Computed values

Crystal & Space group & Case & Method & Remark & Result & lab value \\
\hline
monoclinic ScTaCl$_8$ & P2 & - & PW91 & - & calculated energy band gap 2.0 eV & - \\
cubic MnCo & Pm$\bar{3}$m & - & optB86b-vdW & - & bulk modulus 211 GPa & - \\
orthorhombic Si$_3$CO$_8$ & Cmmm & - & PBEsol & - & ΔE$_f$ -1.8 eV/atom & - \\
fcc Ag & - & - & LDA & - & average v$_F$ 14.17 10⁵ m/s & - \\
hexagonal Ga$_2$SbCl & P$\bar{6}$m2 & - & rev-vdW-DF2 & - & mean atomic volume 28 Å3/atom & - \\
orthorhombic PtAl$_4$ & Ccce & - & PBEsol & doubtful: the k-mesh, or the interpolation on it, may be too coarse & cell length a 5.452 Å; c-axis length 5.531 Å & - \\
tetragonal Sc$_2$InAlN$_4$ & P4/mmm & - & PBE & - & mean atomic volume 11 Å3/atom & - \\
zinc-blende BP & F-43m & - & PET-MAD-S 1.6 (machine-learned potential) & - & mean atomic volume 12 Å3/atom & volume = 11.68 Å³/atom (diffraction) \\
matlockite PbFCl & - & - & WC & - & calculated E$_g$^dir 3.317 eV & band gap = 5.2 eV (single crystal, reflection spectroscopy) \\
CuAu-ordered Al$_{0.5}$In$_{0.5}$As & - & ε_[110] = +1.6%, uniaxial & PET-OMAD-S (machine-learned potential) & - & strain energy per atom 1.025 meV/atom; axial stress under uniaxial loading (tensile positive) 0.839 GPa & - \\
Al6P5As & P3m1 & at 1 GPa & PBEsol & - & volume change -1.154 % & - \\
hexagonal InBN$_2$ & P$\bar{6}$m2 & - & rev-vdW-DF2 & - & mean atomic volume 17 Å3/atom & - \\
triclinic Sr$_2$VSO$_6$ & P$\bar{1}$ & - & PBE+U & - & maximum site-projected spin moment 1.880 μB & - \\
Ca2ZrTiO6 & R3m & - & PBEsol & - & hole conductivity effective mass (directional harmonic mean) 1.391 mₑ; relative energy vs. the P4/mmm polymorph -47.24 meV/atom & - \\
rhombohedral Ag$_2$TaNbO$_6$ & R3 & +1.5% biaxial strain parallel to (0001) & PBE & - & mean atomic volume 13 Å3/atom & - \\
tetragonal CoCuAl$_4$ & P4/mmm & - & r2SCAN & - & N(E) within ~0.2 eV of E$_F$ 0.470 states/eV per atom & - \\